DFT results

With EAM (force field), we obtain for Ta3WMo3 (space group R3m) (-2.25% biaxial strain in the (0001) plane) a volume of 16.2 Å3/atom.

Calculations on SrAu₅ (space group P6/mmm, #191) with DFT (LDA) yield a volume of 20.1 Å3/atom. Measurements on SrAu5 (P6/mmm) find a volume of 21.10 Å³/atom (diffraction).

With RPBE, we obtain for YPtBi (space group F-43m) a volume of 26.1 Å3/atom.

Calculations on Fe₉Co₅Ni₂ (space group P4/mmm, #123) (uniaxial [100] strain of -3.6%) with DFT-PBEsol yield a volume of 10.9 Å3/atom.

Calculations on YScAl2O6 (space group I-42m) with rVV10+U yield a volume of 10.0 Å3/atom.

With DFT (LDA), we obtain for GeSiC (space group P3m1, #156) a volume of 15.3 Å3/atom.

Calculations on ordered In₀.₅Ga₀.₅N (space group Pmn2₁, #31) (uniaxial [010] strain of +2%) with GFN1-xTB (tight binding) yield a volume of 15.0 Å3/atom.

Calculations on TaSbO₅ (space group I4mm, #107) (4.5 GPa) with SevenNet-0 (machine-learned potential) yield a volume of 18.1 Å3/atom.